First-principles data

Experimentally, unstrained Mn3N2 (I4/mmm) has an ordered moment of 3.4 μB (for Mn, 11 K, neutron powder diffraction). MS-B86bl gives eta-Mn₃N₂ in I4/mmm (-2.4% uniaxial deformation along [001]) a density of states within about 0.4 eV of the Fermi level of 0.431 states/eV per atom, a largest spin moment on one atom of 3.414 μB, an energy relative to the unstrained cell of 8.239 meV/atom and a uniaxial stress, positive in tension of -7.705 GPa.

PBEsol predicts that tetragonal ordered Ag₂Te₀.₅Se₂.₅ in I4/m has an energy of formation of -0.05 eV per atom.